Simulation summary

Compound & Symmetry & Case & Functional & Result & expt. \\
\hline
Pt2Si3 & P63/mmc & -1.6% biaxial strain in the (0001) plane & PBE & lattice parameter along the a axis 3.876 Å; lattice parameter c 12.21 Å; density ρ 9.921 g/cm³; mean nearest-neighbour distance 2.457 Å; d_min(Si–first shell) 2.416 Å; longest center-to-vertex distance in the Si coordination polyhedron 2.623 Å & Pt2Si3 (P63/mmc): a = 3.841, c = 11.924 Å (film, X-ray diffraction) \\
CCr3N4Ta2 & Amm2 & - & r2SCAN & DOS within ~0.2 eV of EF 0.308 states/eV per atom; spin polarisation of the electronic states near the Fermi level 50.17 %; largest atomic spin magnetic moment 0.937 Bohr magnetons & - \\
Cd2GeHfO6 & R3 & - & PET-OMat-S (machine-learned potential) & second-order elastic constant C44 78.57 GPa & - \\
HfO8Ti2V & P2 & +2% uniaxial strain along [010], other dimensions held & LDA & largest atomic spin magnetic moment 0.803 Bohr magnetons; ΔE vs. the undeformed cell 4.203 meV atom⁻¹; longitudinal stress in uniaxial tension (+) or compression (−) 6.222 GPa & - \\
simple cubic Bi & Pm-3m & - & r2SCAN & DOS within ~0.2 eV of EF 0.517 states/eV per atom & - \\
Mo3S2Te6W & Imm2 & -0.75% uniaxial strain along [100] & r²SCAN+rVV10 & calculated band-gap energy 0.6 eV & - \\
Sb2TaNbSe8 & - & sheet & PBEsol & formation energy per atom -0.5 eV per atom & - \\
AlCuRuW & Pmmm & at 7.5 GPa & PBEsol & DOS within ~0.2 eV of EF 0.463 states/eV per atom; average Fermi velocity 5.210 10⁵ m/s & - \\
HfNb2O8Ti & Cmm2 & - & PBEsol & average volume per atom 12 A^3/atom & - \\
CsCl-type ruthenium aluminide & - & at 2 GPa & revPBE & DOS within ~0.2 eV of EF 0.789 states/eV per atom; average Fermi velocity 5.577 10⁵ m/s & - \\
Ca2TiSnO6 & P4/mmm & - & r2SCAN & calculated smallest direct gap 3.397 eV & - \\
Hg3STe2 & I-4m2 & - & MACE-MPA-0 (machine-learned potential) & lowest optical phonon frequency at Γ (imaginary shown as negative) 21.71 cm-1 & - \\